DFT results

HSE06+D3 run on AuAlSeS (Pma2) finished: mean distance from Se to its 3 nearest neighbours = 2.419 Å
MS0 run on Ti4IrAg (P4/mmm) finished: formation energy = -0.4 eV/atom
r2SCAN meta-GGA run on Rh3Ga (Fmmm) finished: density of states within about 0.4 eV of the Fermi level = 0.819 states/eV per atom, highest zone-centre vibration of the computed cell = 250.6 cm⁻¹
r2SCAN meta-GGA run on Ba₃Br₂Cl₄ (No. 38) finished: static dielectric constant = 12
MS1 run on Hf₄CN (No. 65) finished: volume = 16 Å³/atom
DFT (PBEsol) run on K₂CuGaF₆ (No. 12) finished: formation energy = -2.4 eV/atom
DFT (PBEsol) run on Pt₂Ga₂Al (No. 164), in the Ni₂Ga₂Al lattice finished: density of states within about 0.2 eV of the Fermi level = 0.157 states/eV per atom, Drude plasma energy (mean over directions) = 6.125 eV, Drude plasma energy (in the basal plane) = 6.491 eV, Drude plasma energy (along c) = 5.317 eV, resistivity times mean free path, ρλ (mean over directions) = 14.68 10⁻¹⁶ Ω m², resistivity times mean free path, ρλ (in the basal plane) = 13.02 10⁻¹⁶ Ω m²
DFT-LDA run on Si₃Ge₂Sn (No. 119), uniaxially strained by -1.2% along [001] finished: volume = 22 Å³/atom
WC run on KAlH₂ (No. 63) finished: calculated smallest direct gap = 1.226 eV
HISS run on CaNiZnAl₂ (No. 107), in the SrNiZnAl₂ lattice finished: density of states within about 0.2 eV of the Fermi level = 0.428 states/eV per atom
DFT (PBEsol) run on A-type yttrium oxide, uniaxially strained by +1.5% along [11̄00] finished: volume = 13 Å³/atom [expt.: unstrained Y2O3 (Ia-3): volume = 14.87 Å³/atom (diffraction)]
r2SCAN meta-GGA run on CoMoN₂ (No. 186) (remark: doubtful) finished: formation energy = -0.3 eV/atom
r2SCAN meta-GGA run on In₃Ga₂P₄Sb (No. 160) (remark: without LO-TO splitting) finished: highest zone-center phonon = 358 cm-1
DFT (PBEsol) run on Mg3STe2 (P-3m1) finished: volume = 23 Å³/atom
HSE03 run on BaKAuF₆ (No. 5), in the BaAgAuF₆ lattice (remark: doubtful: this method may have relaxed the cell to another structure than the given one) finished: calculated band gap = 3.2 eV
r2SCAN meta-GGA run on Mg₃Hf₂TiIr₃Ga₃ (No. 44), (001) in-plane biaxial strain of +2.4% finished: longest distance from Mg to its first shell of neighbours = 3.337 Å, strain normal to the (001) plane = -3.315 %
HSE06 hybrid DFT run on Mg2Si2Bi3Sb (C2) finished: formation energy = 0.0 eV/atom
DFT (PBEsol) run on YCuOS (P4/nmm), at 5 GPa finished: static dielectric constant = 17
PBEsol+DMFT run on NbVAu2Al2 (C2/m) finished: largest lasting moment of a d shell in the paramagnet = 2.274 μB, largest instantaneous moment of a d shell = 2.780 μB
DFT (PBEsol) run on wurtzite cadmium telluride finished: mean lattice thermal conductivity at 300 K = 5.091 W/(m K), lattice thermal conductivity across the c axis at 300 K = 4.915 W/(m K), lattice thermal conductivity along the c axis at 300 K = 5.444 W/(m K), mean lattice thermal conductivity at 300 K with a single isotope of each element = 5.167 W/(m K) [expt.: CdTe (F-43m): thermal conductivity = 7.5 W/(m K) (300 K), thermal conductivity = 6.28 W/(m K)]
r2SCAN0 run on Cd6SeTe5 (P3m1) finished: volume = 34 Å³/atom
BLYP run on wolframite-type magnesium molybdate (No. 13) finished: formation energy = -2.6 eV/atom [expt.: MgMoO4 (C2/m): formation enthalpy = -1400 kJ/mol, or -2.419 eV/atom (298 K, Kubaschewski's thermochemical tables)]
r2SCAN meta-GGA run on As₃Se₂ (No. 166) (remark: doubtful: it relaxed to a cell whose proportions differ from the given one's by over 8%; without LO-TO splitting) finished: highest zone-center phonon = 294 cm-1
PBEsol+SOC run on PtNi (R-3m), on the lattice of CuNi finished: magnetic moment = 0.4 μB/atom [expt.: unstrained Ni0.5Pt0.5 (alloy, Fm-3m): saturation moment per atom = 0.22 μB (average moment per atom)]